{"compound": "MnMo4", "space_group": "#166", "method": "MS-PBEl", "remark": "not the ground state", "N(E) within ~0.2 eV of E_F [states/eV per atom]": 0.868, "spin polarization ratio near the Fermi energy [%]": 46.52, "highest spin moment of any atom [Bohr magnetons]": 3.086}
{"compound": "anti-CdCl2-type Y2C", "system": "under biaxial strain of +1.6% in the (0001) plane, other dimensions fixed", "method": "PET-OMAD-S (machine-learned potential)", "E_strained − E_unstrained [meV/atom]": 5.738, "mean in-plane stress (negative in compression) [GPa]": 2.516}
{"compound": "TiAu4", "space_group": "#87", "system": "biaxially strained by +1.6% in the (110) plane", "method": "PBEsol", "E_strained − E_unstrained [meV/atom]": 5.478, "mean in-plane stress (negative in compression) [GPa]": 3.189}
{"compound": "Al5P2AsSb2", "space_group": "R3m", "system": "-3% biaxial strain in the (0001) plane", "method": "r²SCAN", "mean atomic volume [Å^3/atom]": 23.3}
{"compound": "In2Ga3P4Sb", "space_group": "#160", "system": "biaxially strained by +1.6% in the (0001) plane", "method": "HSE06", "calculated bandgap energy [eV]": 0.33}
{"compound": "Ag2ZnSiS2Se2", "space_group": "#5", "method": "PBEsol", "remark": "doubtful", "static dielectric constant": 10.6}
{"compound": "ScBiS2", "space_group": "#1", "method": "MGGAC", "electron effective mass [mₑ]": 0.49}
{"compound": "AuSnAs", "space_group": "R3m", "method": "PBEsol", "m_h* (harmonic average over directions) [mₑ]": 0.221, "modulus of rigidity (Hill average) [GPa]": 17.54, "polycrystalline Young's modulus (Hill) [GPa]": 46.98, "c11 [GPa]": 59.28, "c12 [GPa]": 18.65}
{"compound": "WMoRuPt", "space_group": "#47", "method": "PET-OMAD-S (machine-learned potential)", "modulus of rigidity (Hill average) [GPa]": 158.1, "polycrystalline Young's modulus (Hill) [GPa]": 401.3, "Hill-averaged Poisson ratio": 0.269, "polycrystalline P-wave velocity [km/s]": 5.543, "v_t (polycrystal) [km/s]": 3.115, "Debye temperature Θ_D from the average sound velocity [K]": 421.5}
{"compound": "V2MoO8", "space_group": "#35", "system": "under uniaxial strain of -2.25% in the [010] direction", "method": "MACE-MPA-0 (machine-learned potential)", "mean atomic volume [Å^3/atom]": 14.2, "lab value": "unstrained V2MoO8 (Cmm2): volume 13.18 Å³/atom (diffraction)"}
{"compound": "In2BN2P", "space_group": "#44", "method": "r²SCAN", "crystallographic density D_x [g/cc]": 5.812, "average nearest-neighbor distance [angstrom]": 1.853, "unit cell dimension a [angstrom]": 3.430, "b lattice parameter [angstrom]": 9.707, "c lattice constant [angstrom]": 5.139, "avg. NN distance at the In site (3 neighbors) [angstrom]": 2.192}
{"compound": "In2Al4P3As3", "space_group": "#156", "method": "r²SCAN", "static dielectric constant": 10.7}
{"compound": "cubic Pt3Al", "system": "-2.25% strain along [111], no Poisson relaxation", "method": "HSE06", "N(E) within ~0.2 eV of E_F [states/eV per atom]": 0.525, "average band velocity magnitude at E_F [10⁵ m/s]": 4.679, "E_strained − E_unstrained [meV/atom]": 9.539, "applied uniaxial stress (σ > 0 for tension) [GPa]": -9.921}
{"compound": "BaCu4P2", "space_group": "#166", "method": "HSE06", "mean atomic volume [Å^3/atom]": 16.9}
{"compound": "MgBe3S2Te2", "space_group": "#38", "method": "HSE06", "calculated lowest direct bandgap [eV]": 1.699, "m_h* (harmonic average over directions) [mₑ]": 0.428}
{"compound": "wurtzite AlAs", "method": "MS2", "calculated bandgap energy [eV]": 2.11, "lab value": "AlAs (F-43m): band gap 2.16 eV (approximate)"}